Computed values

crystal & space group & system & functional & result & observed \\
\hline
Ag3CuIn8 & C222 & -1.6% uniaxial strain along [100] & r2SCAN meta-GGA & average DOS within approximately ±0.4 eV of the Fermi level 0.344 states/eV per atom; tension-positive uniaxial stress -0.575 GPa & - \\
molybdenum ditelluride & #205 & - & LDA (VWN) & average DOS within approximately ±0.4 eV of the Fermi level 0.884 states/eV per atom; spin polarization P close to the Fermi level -27.99 %; maximum local spin moment 1.414 μ_B & - \\
HfTi3Si4 & Pm & - & WC & average DOS within approximately ±0.4 eV of the Fermi level 0.392 states/eV per atom & - \\
Al$_{3}$B$_{4}$N$_{6}$P & #44 & - & DFT (PBE) & average DOS within approximately ±0.4 eV of the Fermi level 0.077 states/eV per atom & - \\
orthorhombic zirconium ruthenium phosphide & - & - & DFT (PBEsol) & average DOS within approximately ±0.4 eV of the Fermi level 0.549 states/eV per atom & - \\
L10 MnNi & - & - & DFT (PBE) & average DOS within approximately ±0.4 eV of the Fermi level 0.814 states/eV per atom; maximum local spin moment 3.391 μ_B & - \\
Hf$_{2}$N$_{6}$NbZr$_{3}$ & #156 & - & DFT (PBE) & average DOS within approximately ±0.4 eV of the Fermi level 0.285 states/eV per atom & - \\
HfN$_{3}$NbZr & #164 & +2% axial strain in the [11$\bar{2}$0] direction & vdW-DF-cx & average DOS within approximately ±0.4 eV of the Fermi level 0.397 states/eV per atom & - \\
L10 FePd & - & collinear AFM, moments changing sign from one (100) plane to the next & DFT (PBEsol) & average DOS within approximately ±0.4 eV of the Fermi level 1.086 states/eV per atom; maximum local spin moment 2.880 μ_B; energy relative to the ferromagnetically initialized state 95.89 meV per Fe atom & FePd (P4/mmm): ordered moment = 3.01 μB (for Fe, extrapolated from room temperature to 0 K, by neutron diffraction) \\
O$_{8}$Ru$_{3}$Ti & #71 & (001) plane strained biaxially by +0.8% & PBE+D2 & average DOS within approximately ±0.4 eV of the Fermi level 0.679 states/eV per atom & - \\
HfZrTi2Ge4Si4 & C2 & -2.4% uniaxial strain along [100] & DFT (PBE) & average DOS within approximately ±0.4 eV of the Fermi level 0.324 states/eV per atom & - \\
MoS$_{8}$TaW$_{2}$ & #25 & -2% axial strain in the [100] direction & GFN1-xTB (tight binding) & average DOS within approximately ±0.4 eV of the Fermi level 0.363 states/eV per atom; strain energy E$_{s}$ 3.948 meV per atom; tension-positive uniaxial stress -3.909 GPa & - \\
Hg8WSSe6 & P3m1 & - & rVV10 & average DOS within approximately ±0.4 eV of the Fermi level 0.448 states/eV per atom & - \\
CoFe$_{7}$Ni$_{5}$Pd & #99 & -1.5% (001) biaxial strain, out-of-plane dimension fixed & DFT (PBEsol) & average DOS within approximately ±0.4 eV of the Fermi level 0.943 states/eV per atom; spin polarization P close to the Fermi level -19.06 %; maximum local spin moment 2.590 μ_B; strain energy E$_{s}$ 6.956 meV per atom; ⟨σ$_{∥}$⟩ (tension positive) -6.577 GPa & - \\
N$_{2}$NbV & #174 & (0001) plane strained biaxially by +3% & revPBE & average DOS within approximately ±0.4 eV of the Fermi level 0.212 states/eV per atom & - \\
Ba4Mg2In2Si3Ge & Fmm2 & +1% uniaxial strain along [001] & optB88-vdW & average DOS within approximately ±0.4 eV of the Fermi level 0.454 states/eV per atom & - \\